Calculated properties

Task: estimate the hybrid DFT (HSE06) result for Rb2YGaBr6 in R-3 (on the lattice of Rb2ScGaBr6).
Answer: calculated smallest direct gap 3.981 eV

Task: estimate the DFT (r2SCAN) result for delafossite PdCoO2 (+2.4% biaxial strain in the (0001) plane).
Answer: density of states within about 0.2 eV of the Fermi level 0.129 states/eV per atom, energy relative to the unstrained cell 14.40 meV/atom and mean in-plane stress, positive in tension 8.981 GPa

Measurements on unstrained AlN (P63mc) find a band gap of 6.19 eV (7 K).
Q: What does DD-r2SCANH give for AlN (+1% uniaxial strain along [0001], other dimensions held)?
A: The calculated band gap is 6.61 eV.

Q: What does hybrid DFT (HSE06) give for Ba2Ag2SeTeF2 in P4mm?
A: The lowest optical phonon at the zone centre (negative if imaginary) is 47.36 cm⁻¹.

Q: What does DFT (PBEsol) give for AgHg2GaSeS3 in Cm?
A: The shear modulus (Hill average) is 17.60 GPa, the Young's modulus (Hill average) is 48.22 GPa, the highest zone-centre vibration of the computed cell is 323.1 cm⁻¹, the energy of mixing from AgHg2GaSe4 and AgHg2GaS4 in the I-42m structure is 2.647 meV/atom, the Poisson's ratio (Hill average) is 0.370 and the longitudinal speed of sound in a polycrystal is 3.605 km/s.

Task: estimate the hybrid DFT (HSE06) result for MoPt2Au in P4/mmm (on the lattice of MoPt2Cu) (remark: without LO-TO splitting).
Answer: top optical phonon 276 cm-1

Q: What does DFT (PBEsol) give for BaSrCa2P2O in I4mm (+0.5% uniaxial strain along [001])?
A: The lowest optical phonon at the zone centre (negative if imaginary) is 80.29 cm⁻¹.

Task: estimate the DFT (r2SCAN) result for Pb3CdSTe3 in Amm2 (on the lattice of Pb3ZnSTe3).
Answer: mean distance to the nearest neighbour 2.822 Å and mean distance from the Cd site to its 4 nearest neighbours 2.848 Å

Q: What does DFT (r2SCAN) give for In2Al2As3Sb in Pmm2?
A: The lowest optical phonon at the zone centre (negative if imaginary) is 47.63 cm⁻¹, the mean lattice thermal conductivity at 300 K is 17.55 W/(m K) and the mean lattice thermal conductivity at 300 K with a single isotope of each element is 17.64 W/(m K).

Q: What does SevenNet-0 (machine-learned potential) give for MgAs2 in I4_122 (remark: without LO-TO splitting)?
A: The top optical phonon is 248 cm-1.

Q: What does DFT (PBEsol) give for inverse spinel MgGa2O4 in Imma?
A: The volume is 10.2 Å³/atom.

Task: estimate the HSE06+D3(BJ) result for Na2PtBr6 in R-3.
Answer: mean electron mass 1.32 m_e

Task: estimate the vdW-DF-cx result for Sn5S4Se in R-3m.
Answer: energy of formation -0.56 eV/atom

Q: What does DFT (LDA) give for Fe2Co3Ge in P-3m1?
A: The calculated band gap is 0.00 eV.

Q: What does LAK give for CaLaMg4As4 in C2/m (remark: doubtful: it includes the strain energy of another functional's geometry)?
A: The energy of mixing from CaMg2As2 and LaMg2As2 in the P-3m1 structure is 21.26 meV/atom.

Task: estimate the AM05 result for VRuIr6 in P4/mmm.
Answer: energy of formation -0.23 eV/atom

Task: estimate the PET-OMAD-S (machine-learned potential) result for HgZnSe2 in P3m1.
Answer: shear modulus (Hill average) 18.94 GPa, Young's modulus (Hill average) 50.94 GPa, elastic constant C11 76.31 GPa, elastic constant C12 42.81 GPa, elastic constant C13 38.81 GPa and elastic constant C33 102.4 GPa

Task: estimate the DFT (LDA) result for BaRhSbO6 in P312.
Answer: net moment 0.22 μB/atom

Q: What does DFT (r2SCAN) give for In3NSb2 in I-4m2?
A: The volume is 27.3 Å³/atom.

Task: estimate the DFT (r2SCAN) result for CsAlC2S6 in R-3.
Answer: hole mass (harmonic mean over directions) 1.706 m_e and highest zone-centre vibration of the computed cell 903.6 cm⁻¹

Q: What does DFT (r2SCAN) give for Y2Rh in R-3m (on the lattice of La2Rh) (remark: doubtful: it relaxed to a cell whose proportions differ from the given one's by over 8%)?
A: The lowest optical phonon at the zone centre (negative if imaginary) is 111.8 cm⁻¹.

Q: What does SCAN+rVV10 give for wolframite-type MgMoO4 in P2/c (remark: doubtful)?
A: The hole mass (harmonic mean over directions) is 2.851 m_e.

Experiment gives CdS (F-43m) a highest zone-centre phonon of 246 cm⁻¹ (film, 4.1 nm, 100 K, in situ resonant Raman).
Task: estimate the DFT (PBEsol) result for zinc-blende CdS (+0.5% biaxial strain in the (110) plane) (remark: without LO-TO splitting).
Answer: top optical phonon 233 cm-1

Q: What does rMS-RPBEl give for MgAgPdAu in Pmmm?
A: The density of states within about 0.2 eV of the Fermi level is 0.202 states/eV per atom and the mean Fermi velocity is 9.028 10⁵ m/s.

Q: What does MS0 give for Ca4Cd4SiGe3 in I4mm?
A: The calculated band gap is 0.00 eV.

Task: estimate the DFT (r2SCAN) result for Hf4Ga3Si5 in Cm.
Answer: density of states within about 0.4 eV of the Fermi level 0.307 states/eV per atom

Q: What does hybrid DFT (HSE06) give for LaPtSbO6 in P312 (+1.6% biaxial strain in the (0001) plane, other dimensions held)?
A: The calculated band gap is 4.00 eV.

Q: What does PET-OMat-S (machine-learned potential) give for CrFeCoPb in F-43m?
A: The bulk modulus is 114 GPa.

Q: What does HSE06+BSE give for BaSi6N8O in Imm2 (-3.6% biaxial strain in the (001) plane, other dimensions held)?
A: The binding energy of the lowest direct exciton is 0.668 eV and the refractive index at 589 nm with excitons is 2.099.

Q: What does hybrid DFT (HSE06) give for CaFe2I6 in C2/m?
A: The calculated band gap is 2.84 eV.

Q: What does PBEsol+DMFT give for NiAuIn in Imma?
A: The largest lasting moment of a d shell in the paramagnet is 0.066 μB, the largest instantaneous moment of a d shell is 0.976 μB and the mass enhancement of the quasiparticles is 1.293.

Q: What does DFT (PBEsol) give for Al4NP2As in P-4m2 (remark: doubtful)?
A: The mean electronic relative permittivity is 9.104, the mean lattice thermal conductivity at 300 K is 19.61 W/(m K), the lattice thermal conductivity across the c axis at 300 K is 23.29 W/(m K), the lattice thermal conductivity along the c axis at 300 K is 12.26 W/(m K), the mean lattice thermal conductivity at 300 K with a single isotope of each element is 19.61 W/(m K) and the long-wavelength refractive index (mean over directions) is 3.017.